Computed values

β-gallium selenide; PBE0@PBE; theoretical electronic band gap 2.26 eV; vs observed: band gap = 2.01 eV (295 K, photoluminescence peak)